Simulation summary

crystal	symmetry	case	measured	method	remark	result
InNaP2Se3S3	P1, #1	-	-	rVV10	without LO-TO splitting	highest zone-center phonon frequency 521 cm-1
Sn6S5Se	P-3m1	on the lattice of Pb6S5Se	-	HSE06	-	lowest optical phonon at the zone centre (negative if imaginary) -110.5 cm⁻¹
Pt5TiP	P4/mmm, #123	-	-	r2SCAN	without LO-TO splitting	highest zone-center phonon frequency 344 cm-1
ceria (CeO2)	Fm-3m, #225	-	volume = 13.20 Å³/atom (diffraction)	optB86b-vdW+U	-	volume 13.7 Å³/atom